Simulation summary

Ge3N4 in P31c (+2% biaxial strain in the (0001) plane) was studied in PET-OMat-S (machine-learned potential), where its volume equals 13.1 Å³ per atom.
Within MACE-MPA-0 (machine-learned potential), NbSn$_{2}$ScO$_{6}$ in Amm2, #38 is found to have a volume of 14.8 Å³ per atom.
RbCs$_{5}$Cl$_{6}$ in P$\bar{3}$m1, #164 was studied in PBE+D3(BJ), where its volume equals 41.6 Å³ per atom.
GaAuS$_{2}$ in C2/m, #12 was studied in GGA-PBE, where its volume equals 18.4 Å³ per atom.
GeCTe$_{4}$ in C2, #5 (under 1 GPa pressure) was studied in GGA-PBE, where its volume equals 32.4 Å³ per atom.
Sn2S2SeTe in P3m1 (-0.75% biaxial strain in the (0001) plane) was studied in LDA, where its volume equals 24.3 Å³ per atom.
Within rVV10, ZnPbS$_{2}$ in P$\bar{6}$m2, #187 is found to have a volume of 28.3 Å³ per atom.
Measurements on La2Mg17 (P63/mmc) find a volume of 25.05 Å³/atom (diffraction). Within PET-MAD-S 1.6 (machine-learned potential), La$_{2}$Mg$_{17}$ in P6$_{3}$/mmc, #194 is found to have a volume of 24.4 Å³ per atom.
BaSr2Ti3O9 in P-3m1 (-1% biaxial strain in the (0001) plane) was studied in MACE-MPA-0 (machine-learned potential), where its volume equals 12.4 Å³ per atom.
Pd2SnSi in Pmn21 was studied in GGA-PBEsol, where its volume equals 16.7 Å³ per atom.
Within r2SCAN+D3(BJ), SnMo$_{3}$S$_{8}$ in P$\bar{6}$m2, #187 is found to have a volume of 18.9 Å³ per atom.
Within PBE+D3(BJ), MoTiS$_{3}$Se in P3m1, #156 (-1% uniaxial strain parallel to [11$\bar{2}$0]) is found to have a volume of 18.3 Å³ per atom.
Within r²SCAN, Ru$_{2}$GeSi in P2$_{1}$, #4 (+1.5% uniaxial strain parallel to [010]) is found to have a volume of 13.7 Å³ per atom.
In experiments on NbKO3 (P4mm), the volume is 12.98 Å³/atom (diffraction). Within GGA-PBEsol, rhombohedral NbKO$_{3}$ in R3m, #160 is found to have a volume of 12.8 Å³ per atom.
Within PBE+D3(BJ), MoSSe in P$\bar{3}$m1, #164 (+3% uniaxial strain parallel to [0001]) is found to have a volume of 19.0 Å³ per atom.
NbTa in P4/nmm, #129 (50% unlike-species pairs, P4/nmm ordering) was studied in GGA-PBE, where its volume equals 18.2 Å³ per atom.
Within GGA-PBEsol, Hf2Zr2AuCu in C2/m is found to have a volume of 19.3 Å³ per atom.
Ti4Ir7Co in C2/m was studied in PET-OMat-S (machine-learned potential), where its volume equals 15.6 Å³ per atom.
CdHgSeTe in R3m (+1% uniaxial strain along [0001]) was studied in Stillinger-Weber (force field), where its volume equals 31.0 Å³ per atom.
Experiment gives unstrained Ag (Fm-3m) a volume of 17.05 Å³/atom (293 K, diffraction). Ag in R$\bar{3}$m, #166 (-1.5% uniaxial strain parallel to [1$\bar{1}$00]) was studied in LDA, where its volume equals 16.2 Å³ per atom.
Within GGA-PBEsol, IrNi3GeSi3 in Pm is found to have a volume of 12.8 Å³ per atom.
ZnSn$_{2}$CdO$_{4}$ in P4mm, #99 (under 1.5 GPa pressure) was studied in SevenNet-0+D3(BJ) (machine-learned potential), where its volume equals 14.9 Å³ per atom.
Measurements on Zn2Zr (Fd-3m) find a volume of 16.86 Å³/atom (diffraction). Within GGA-PBE, C15 Zn$_{2}$Zr is found to have a volume of 16.9 Å³ per atom.
Experiment gives unstrained NbLaBa2O6 (C2/m) a volume of 15.61 Å³/atom (300 K, diffraction). NbLaBa$_{2}$O$_{6}$ in C2/m, #12 ((001)-plane biaxial strain: -1%) was studied in GGA-PBEsol, where its volume equals 15.7 Å³ per atom.